Q: What does DFT-PBEsol give for PbSnO₃ (space group P4mm) (with the lattice vectors of PbTiO₃) (remark: doubtful)?
A: The calculated band gap Eg is 1.78 eV.
As measured, unstrained PbSnO3 (Fd-3m) has a band gap of 2.8 eV (powder, UV-vis diffuse reflectance).

Task: estimate the HSE06@PBE result for CaGa₂P₂ (space group P6₃/mmc) (at 3 GPa).
Answer: calculated band gap Eg 0.80 eV

Task: estimate the DFT-PBEsol result for an atomically thin sheet of MoReS₂Te₂ (+1.2% uniaxial strain along the shortest lattice vector).
Answer: calculated band gap Eg 0.00 eV

Q: What does DFT-PBEsol give for Mg₃Hf₂O₇ (space group Cmc2₁) (with the lattice vectors of Mg₃Ti₂O₇)?
A: The calculated band gap Eg is 5.01 eV.